formula	space group	system	functional	remark	result	experimental value
Ag1 I2 Rb3	Immm	-	PET-MAD-S 1.6 (machine-learned potential)	-	ΔH_f -1.15 eV/atom	-
Li1 N1 Se1 Th1	R-3m	shear strain of +6.75% between the [11-20] and [1-100] directions	DFT-r2SCAN	-	lowest zone-center optical phonon frequency (negative if imaginary) 82.49 cm-1	-
Ag1 Al2 I1 S3	Cm	using the AgGa2S3I cell parameters	DFT-PBEsol	without LO-TO splitting	top zone-centre optical mode 453 cm-1	-
Al2 Mg1 Se4	I422	-	PET-OMat-S+D3(BJ) (machine-learned potential)	without LO-TO splitting	top zone-centre optical mode 416 cm-1	-
Ba1 Mg1 Pt2 Si1	I-4m2	-	DFT-r2SCAN	-	calculated VBM–CBM gap 0.00 eV	-
BCl	P42/nmc	at 1 GPa	rVV10	-	average volume per atom 19.5 A^3/atom	BCl (P42/nmc) at ambient pressure: volume 22.29 Å³/atom (diffraction)
Al1 Li1 Mg2 Se4	I-4	-	optB88-vdW	-	ΔH_f -1.30 eV/atom	-
Al1 As1 B3 Sb3	Pmm2	-	DFT-HSE06	-	lowest zone-center optical phonon frequency (negative if imaginary) 98.20 cm-1	-